First-principles data

Task: estimate the PBEsol result for PbAl2S4 [Cccm] (+2% biaxial strain in the (001) plane, other dimensions held).
Answer: mean nearest-neighbour distance 2.388 Å, shortest Al–neighbor distance in the first coordination shell 2.270 Å and distance from aluminum to the furthest atom in its first coordination sphere 2.301 Å

Task: estimate the PBE result for Ti2CoAl [P4/mmm].
Answer: density 5.133 g cm⁻³, mean nearest-neighbour distance 2.634 Å, a-axis length 2.815 Å, lattice constant c 7.413 Å and mean distance between the cobalt site and the 8 closest atoms 2.573 Å

Task: estimate the PBEsol result for GeN8Si5 [Pm, no. 6] (+3% biaxial strain in the (001) plane, other dimensions held).
Answer: mh* (harmonic average over directions) 1.058 m₀, E(ε) − E(0) 31.13 meV atom⁻¹ and average in-plane normal stress (+ tensile, − compressive) 14.73 GPa

Q: What does PBEsol give for NaBiTi2O6 [I-42m]?
A: The atomic volume is 11.3 Å³ per atom.

Task: estimate the MACE-MPA-0 (machine-learned potential) result for HfO8Ti2Zr [Pmm2, no. 25].
Answer: atomic volume 13.2 Å³ per atom

Task: estimate the PET-OMat-S (machine-learned potential) result for Al2CNZr4 [P312, no. 149].
Answer: E_f -0.93 eV/atom

Q: What does PBEsol give for ZrTiSi2 [P21/m] (+2% biaxial strain in the (100) plane)?
A: The distance from zirconium to the furthest atom in its first coordination sphere is 2.848 Å and the out-of-plane strain ε⊥ for the (100) orientation is -1.020 %.

Task: estimate the optB88-vdW result for TaNbS3Se [P3m1] (+1.6% biaxial strain in the (0001) plane, other dimensions held).
Answer: theoretical bandgap 0.00 eV

Task: estimate the LDA result for AlCr6Si [Pm-3, no. 200].
Answer: near-Fermi-level density of states (DOS, window half-width ≈ 0.2 eV) 0.729 states/eV per atom

Q: What does PET-MAD-S 1.6 (machine-learned potential) give for antifluorite GeMg2?
A: The atomic volume is 21.5 Å³ per atom.

Task: estimate the rev-vdW-DF2 result for Se7Sn3TeZn5 [Pm, no. 6].
Answer: E_f -0.40 eV/atom

Q: What does MACE-MPA-0 (machine-learned potential) give for HfO6Pb2Zr [P4/mmm, no. 123]?
A: The bulk modulus B0 is 166 GPa.

Q: What does PBE give for C3Si2Ti [P3m1, no. 156] (+3% uniaxial strain along [0001])?
A: The atomic volume is 11.6 Å³ per atom.

Task: estimate the PBE+U result for Cs2In2Fe2O7 [P-31m].
Answer: largest local magnetic moment (spin contribution) 4.300 μ_B

Task: estimate the LDA result for SSeSn2 [Pmc21, no. 26] (remark: doubtful: it includes the strain energy of another functional's geometry).
Answer: E_f -0.47 eV/atom

Task: estimate the PBEsol result for Fe7Ni [P-6m2, no. 187].
Answer: E_f 0.01 eV/atom

Q: What does PBEsol give for HfO2 [Pca21] (+2% biaxial strain in the (001) plane)?
A: The distance from hafnium to the furthest atom in its first coordination sphere is 2.281 Å and the out-of-plane strain ε⊥ for the (001) orientation is -1.196 %.

Task: estimate the LDA result for Cl6MnSn [R3, no. 146] (+2% biaxial strain in the (0001) plane).
Answer: net magnetic moment μ 0.62 μ_B/atom

Task: estimate the vdW-DF-cx result for CdI2-type PtSe2 (-2% biaxial strain in the (0001) plane).
Answer: lowest ω_opt(Γ) (< 0 if imaginary) 173.0 cm⁻¹

Q: What does PBEsol give for SeSn2Te [R-3m, no. 166]?
A: The lowest ω_opt(Γ) (< 0 if imaginary) is 34.20 cm⁻¹.

Task: estimate the PET-OMAD-S+D3(BJ) (machine-learned potential) result for In2SeTe [R3m, no. 160].
Answer: atomic volume 29.8 Å³ per atom

Task: estimate the PBEsol result for CMo4N3Ti8 [P-3m1, no. 164] (remark: without LO-TO splitting).
Answer: highest phonon wavenumber at q = 0 (without LO–TO splitting) 654 cm⁻¹

Task: estimate the r2SCAN result for LaLuRu6Si4 [P6/mmm, no. 191] (-3% biaxial strain in the (0001) plane).
Answer: near-Fermi-level density of states (DOS, window half-width ≈ 0.4 eV) 0.772 states/eV per atom and average in-plane normal stress (+ tensile, − compressive) -10.39 GPa

Task: estimate the PBEsol result for SrCu2Sb2 [P4/nmm] (-1% biaxial strain in the (001) plane).
Answer: atomic volume 21.6 Å³ per atom

Experiment gives unstrained GeO2 (rutile, P42/mnm) a band gap of 4.68 eV (10 K, optical absorption).
Q: What does HSE06 give for rutile GeO2 [P42/mnm] (+0.75% biaxial strain in the (001) plane)?
A: The theoretical direct gap Eg,dir is 2.653 eV.

Task: estimate the HSE06@PBE result for cubic F3RbZn (+0.75% shear strain between [110] and [001]).
Answer: theoretical bandgap 6.30 eV

Task: estimate the PBE result for a sheet of TaMoSe4 (-1.5% uniaxial strain in its plane, at right angles to a shortest lattice vector) (remark: without LO-TO splitting).
Answer: highest phonon wavenumber at q = 0 (without LO–TO splitting) 307 cm⁻¹

Q: What does PBEsol give for β-LiAl [Fd-3m]?
A: The lowest ω_opt(Γ) (< 0 if imaginary) is 275.7 cm⁻¹.

Measurements on CoS (P63/mmc) find a volume of 12.66 Å³/atom (diffraction).
Q: What does LDA give for hexagonal CoS?
A: The atomic volume is 11.6 Å³ per atom.

Q: What does rev-vdW-DF2 give for a freestanding sheet of ReSTe3W?
A: The WF is 4.53 eV.

Task: estimate the PBE result for S5SeZn6 [P3m1, no. 156] (-1% biaxial strain in the (0001) plane).
Answer: electron band mass 0.17 m₀

Task: estimate the MACE-MPA-0 (machine-learned potential) result for MgO6Sb2 [Cmmm, no. 65].
Answer: GH 84.24 GPa, modulus of elasticity (Hill average) 212.4 GPa, relative energy E_rel (reference: P42/mnm ordering) 62.65 meV atom⁻¹, Poisson's ratio from the Hill-averaged bulk and shear moduli 0.261, longitudinal acoustic velocity (polycrystalline average) 6.759 km/s and transverse wave speed cT in a polycrystalline solid 3.846 km/s